Compound  Symmetry  observed  Theory  Volume [Å³/atom]
monoclinic Cu2TeSe3  Cc  -  DFT-HSE06  23.7
orthorhombic Sr4Nb3O10  Pbca  -  DFT-r2SCAN  13.7
defect chalcopyrite ZnGa2Te4  -  -  DFT-r2SCAN  30.8
monoclinic Co4MnS8  C2/m  -  DFT-r2SCAN  15.6
tetragonal Zr2Cd  I4/mmm  -  DFT-r2SCAN  22.2
rhombohedral Ti8O13  R-3  -  DFT-r2SCAN  11.5
monoclinic In3AlN4  Cm  -  DFT-r2SCAN  14.2
orthorhombic La3ZnSi3  Cmcm  -  DFT-r2SCAN  24.2
monoclinic TaVSi4  P2  -  DFT-r2SCAN  13.5
orthorhombic Y2Ge  Cmcm  -  DFT-PBEsol  25.4
monoclinic Y(OH)S  P2_1/m  -  DFT-r2SCAN  15.5
monoclinic Sc8As4Se3  C2/m  -  DFT-r2SCAN  21.3
WGeAs  C2/m  -  DFT-PBEsol  16.6
AlSiSe3  P-31m  -  r²SCAN+rVV10  22.8
rhombohedral Y6WO12  R-3  volume 13.48 Å³/atom (diffraction)  DFT-r2SCAN  13.5
rhombohedral Ba3Dy4O9  R32  Ba3Dy4O9 (R3): volume 17.13 Å³/atom (diffraction)  r²SCAN0  16.8
tetradymite Bi2Te2S  -  volume 32.29 Å³/atom (diffraction)  rev-vdW-DF2  31.8
orthorhombic HgGeTe  Imm2  -  r²SCAN+rVV10  30.5
BaAu4Cd4  P42/nmc  -  r²SCAN+rVV10  23.5
tetragonal CuAlTe2  I-42d  -  DFT-r2SCAN  27.4
YPtIn  P-62m  -  DFT-r2SCAN  21.7
tetragonal AuPb3  I-42m  volume 26.27 Å³/atom (diffraction)  r²SCAN+rVV10  26.9
rhombohedral Cs3AgSe2  R-3c  -  r²SCAN+rVV10  43.7
CsNaO2  P63/mmc  -  r²SCANh  18.4
tetragonal CuInSiTe4  I-4  -  r²SCAN+rVV10  30.9
orthorhombic Ir2S3  Pbcn  -  r²SCAN+rVV10  15.7
orthorhombic Cu2MnS3  Fdd2  -  DFT-r2SCAN  18.2
orthorhombic ThNiSi2  Cmcm  -  DFT-r2SCAN  17.3
Li2In2Sn  P-3m1  -  r²SCAN+rVV10  21.2
tetragonal ZrNbSi  I4/mmm  -  DFT-PBEsol  17.7
chalcopyrite ZnSiAs2  I-42d  -  r²SCAN+rVV10  21.2
monoclinic Ba2LaAg5S6  C2/m  volume 23.47 Å³/atom (diffraction)  DFT-r2SCAN  24.0